Computed values

With DFT (r2SCAN), we obtain for Cu3Au-type Ni3Pt a maximum local magnetic moment of 0.90 μB, a saturation magnetisation μ_0M_s of 0.70 T, an absolute DOS spin polarization at EF of 76 % and an energetic preference for ferromagnetism over the lowest-lying alternative ordering of 82 meV per magnetic atom. Experiment gives it a saturation moment per atom of 0.415 μB (Cu3Au type, 0 K, ordered state). Calculations on tetragonal LiNi3O4 (#80) with r2SCAN+U yield a maximum local magnetic moment of 1.66 μB, a saturation magnetisation μ_0M_s of 0.17 T and an energetic preference for ferromagnetism over the lowest-lying alternative ordering of -16 meV per magnetic atom. With DFT (r2SCAN), we obtain for CsMn2P2 (I4/mmm) a maximum local magnetic moment of 3.50 μB, a saturation magnetisation μ_0M_s of 0.00 T, an absolute DOS spin polarization at EF of 0.00 % and an energetic preference for ferromagnetism over the lowest-lying alternative ordering of -259 meV per magnetic atom. Measurements on it find an ordered moment of 2.94 μB (for Mn, 3.5 K, neutron powder diffraction). Calculations on rhombohedral In3NbS6 (#166) with r2SCAN+rVV10 (remark: the magnetic order is undecided) yield a maximum local magnetic moment of 0.71 μB, a saturation magnetisation μ_0M_s of 0.06 T, an absolute DOS spin polarization at EF of 54 % and an energetic preference for ferromagnetism over the lowest-lying alternative ordering of 0.0 meV per magnetic atom. With DFT (r2SCAN), we obtain for orthorhombic Co2IrB (#62) a maximum local magnetic moment of 1.66 μB, a saturation magnetisation μ_0M_s of 1.01 T, an absolute DOS spin polarization at EF of 59 % and an energetic preference for ferromagnetism over the lowest-lying alternative ordering of 39 meV per magnetic atom. With DFT (PBEsol), we obtain for orthorhombic Na2CrN2 (#72) (remark: the magnetic order is undecided) a maximum local magnetic moment of 0.29 μB, a saturation magnetisation μ_0M_s of 0.08 T, an absolute DOS spin polarization at EF of 85 % and an energetic preference for ferromagnetism over the lowest-lying alternative ordering of 0.0 meV per magnetic atom. Calculations on monoclinic SrMo2O4 (#11) with DFT (r2SCAN) (remark: the magnetic order is undecided) yield a maximum local magnetic moment of 0.23 μB, a saturation magnetisation μ_0M_s of 0.03 T, an absolute DOS spin polarization at EF of 13 % and an energetic preference for ferromagnetism over the lowest-lying alternative ordering of -0.1 meV per magnetic atom. With r2SCAN+rVV10, we obtain for tetragonal Co2PtS3 (#115) a maximum local magnetic moment of 2.09 μB and a saturation magnetisation μ_0M_s of 0.00 T. With DFT (r2SCAN), we obtain for tetragonal Mn3InAl5 (#129) (remark: the magnetic order is undecided) a maximum local magnetic moment of 3.36 μB, a saturation magnetisation μ_0M_s of 0.25 T, an absolute DOS spin polarization at EF of 34 % and an energetic preference for ferromagnetism over the lowest-lying alternative ordering of -70 meV per magnetic atom. With DFT (r2SCAN), we obtain for Co3Pd5 (P4/mmm) a maximum local magnetic moment of 2.22 μB, a saturation magnetisation μ_0M_s of 0.81 T, an absolute DOS spin polarization at EF of 52 % and an energetic preference for ferromagnetism over the lowest-lying alternative ordering of 26 meV per magnetic atom. Calculations on monoclinic NbRuWTe6 (#4) with r2SCAN+rVV10 (remark: the magnetic order is undecided) yield a maximum local magnetic moment of 0.36 μB, a saturation magnetisation μ_0M_s of 0.00 T, an absolute DOS spin polarization at EF of 0.00 % and an energetic preference for ferromagnetism over the lowest-lying alternative ordering of -2 meV per magnetic atom. Calculations on triclinic Ag2IrWO6 (#2) with DFT (r2SCAN) (remark: the magnetic order is undecided) yield a maximum local magnetic moment of 0.18 μB, a saturation magnetisation μ_0M_s of 0.02 T, an absolute DOS spin polarization at EF of 33 % and an energetic preference for ferromagnetism over the lowest-lying alternative ordering of -1 meV per magnetic atom. Calculations on cubic Hf3Ti4Fe16Sb (#215) with DFT (r2SCAN) yield a maximum local magnetic moment of 2.53 μB, a saturation magnetisation μ_0M_s of 1.03 T and an absolute DOS spin polarization at EF of 15 %. With r2SCAN+U, we obtain for monoclinic Mg3MnVO5 (#8) a maximum local magnetic moment of 4.20 μB, a saturation magnetisation μ_0M_s of 0.00 T and an energetic preference for ferromagnetism over the lowest-lying alternative ordering of -130 meV per magnetic atom. Calculations on LiFeP2O7 (Aem2) with r2SCAN+U yield a maximum local magnetic moment of 3.64 μB, a saturation magnetisation μ_0M_s of 0.00 T and an energetic preference for ferromagnetism over the lowest-lying alternative ordering of -215 meV per magnetic atom. When LiFeP2O7 (P21) is measured, the ordered moment is 4.6 μB (for Fe, at 1.5 K). Calculations on cubic manganese gallium nitride (#221) with DFT (r2SCAN) yield a maximum local magnetic moment of 3.15 μB, a saturation magnetisation μ_0M_s of 0.64 T, an absolute DOS spin polarization at EF of 14 % and an energetic preference for ferromagnetism over the lowest-lying alternative ordering of -108 meV per magnetic atom. Experiment gives it an ordered moment of 2.34 μB (cubic, for Mn, 4.2 K). With DFT (r2SCAN), we obtain for tetragonal MnInSi (#129) a maximum local magnetic moment of 3.15 μB, a saturation magnetisation μ_0M_s of 0.00 T, an absolute DOS spin polarization at EF of 0.00 % and an energetic preference for ferromagnetism over the lowest-lying alternative ordering of -22 meV per magnetic atom. With DFT (r2SCAN), we obtain for tetragonal Mn2Ir3Al3 (#123) a maximum local magnetic moment of 3.76 μB, a saturation magnetisation μ_0M_s of 0.00 T, an absolute DOS spin polarization at EF of 0.00 % and an energetic preference for ferromagnetism over the lowest-lying alternative ordering of -172 meV per magnetic atom. With DFT (r2SCAN), we obtain for orthorhombic TiW4Mn5 (#65) a maximum local magnetic moment of 3.90 μB, a saturation magnetisation μ_0M_s of 0.00 T and an absolute DOS spin polarization at EF of 0.00 %. Calculations on tetragonal Ti2PdAu3In2 (#115) with DFT (r2SCAN) (remark: the magnetic order is undecided) yield a maximum local magnetic moment of 0.32 μB, a saturation magnetisation μ_0M_s of 0.00 T, an absolute DOS spin polarization at EF of 0.00 % and an energetic preference for ferromagnetism over the lowest-lying alternative ordering of 0.0 meV per magnetic atom. Calculations on tetragonal CrOsO4 (#109) with r2SCAN+rVV10 yield a maximum local magnetic moment of 2.24 μB, a saturation magnetisation μ_0M_s of 0.00 T and an energetic preference for ferromagnetism over the lowest-lying alternative ordering of -44 meV per magnetic atom. Calculations on CuRhO3 (P-1) with r2SCAN+U+rVV10 yield a maximum local magnetic moment of 0.63 μB, a saturation magnetisation μ_0M_s of 0.00 T and an energetic preference for ferromagnetism over the lowest-lying alternative ordering of -7 meV per magnetic atom. Calculations on monoclinic CuRuO2 (#11) with DFT (r2SCAN) yield a maximum local magnetic moment of 0.63 μB, a saturation magnetisation μ_0M_s of 0.00 T and an energetic preference for ferromagnetism over the lowest-lying alternative ordering of -1 meV per magnetic atom. With DFT (r2SCAN), we obtain for orthorhombic Sr2MoOS3 (#62) a maximum local magnetic moment of 0.70 μB, a saturation magnetisation μ_0M_s of 0.00 T and an energetic preference for ferromagnetism over the lowest-lying alternative ordering of -19 meV per magnetic atom. Calculations on trigonal Fe6CSb2 (#164) with DFT (r2SCAN) yield a maximum local magnetic moment of 2.41 μB, a saturation magnetisation μ_0M_s of 0.00 T, an absolute DOS spin polarization at EF of 0.00 % and an energetic preference for ferromagnetism over the lowest-lying alternative ordering of -20 meV per magnetic atom. With DFT (r2SCAN), we obtain for trigonal WNiCu2 (#147) (remark: the magnetic order is undecided) a maximum local magnetic moment of 0.48 μB, a saturation magnetisation μ_0M_s of 0.01 T, an absolute DOS spin polarization at EF of 2 % and an energetic preference for ferromagnetism over the lowest-lying alternative ordering of -2 meV per magnetic atom. With DFT (r2SCAN), we obtain for alpha-TiO (C2/m) (remark: the magnetic order is undecided) a maximum local magnetic moment of 0.23 μB, a saturation magnetisation μ_0M_s of 0.00 T, an absolute DOS spin polarization at EF of 0.00 % and an energetic preference for ferromagnetism over the lowest-lying alternative ordering of -2.5 meV per magnetic atom. With DFT (r2SCAN), we obtain for monoclinic CrHf3N5 (#11) a maximum local magnetic moment of 2.35 μB, a saturation magnetisation μ_0M_s of 0.00 T and an energetic preference for ferromagnetism over the lowest-lying alternative ordering of -46 meV per magnetic atom. Calculations on rhombohedral Co2GaTaS6 (#166) with r2SCAN+rVV10 (remark: the magnetic order is undecided) yield a maximum local magnetic moment of 2.08 μB, a saturation magnetisation μ_0M_s of 0.05 T, an absolute DOS spin polarization at EF of 48 % and an energetic preference for ferromagnetism over the lowest-lying alternative ordering of 0.0 meV per magnetic atom. With DFT (r2SCAN), we obtain for orthorhombic FeNi2Ge2As (#62) a maximum local magnetic moment of 1.89 μB, a saturation magnetisation μ_0M_s of 0.00 T, an absolute DOS spin polarization at EF of 0.00 % and an energetic preference for ferromagnetism over the lowest-lying alternative ordering of -47.1 meV per magnetic atom. With r2SCAN+U, we obtain for orthorhombic NaMg5Ni2O8 (#71) (remark: the magnetic order is undecided) a maximum local magnetic moment of 1.70 μB, a saturation magnetisation μ_0M_s of 0.23 T and an energetic preference for ferromagnetism over the lowest-lying alternative ordering of 2 meV per magnetic atom. Calculations on hexagonal Cu3ZrO5 (#194) with DFT (r2SCAN) (remark: the magnetic order is undecided) yield a maximum local magnetic moment of 0.06 μB, a saturation magnetisation μ_0M_s of 0.02 T, an absolute DOS spin polarization at EF of 20 % and an energetic preference for ferromagnetism over the lowest-lying alternative ordering of 1 meV per magnetic atom.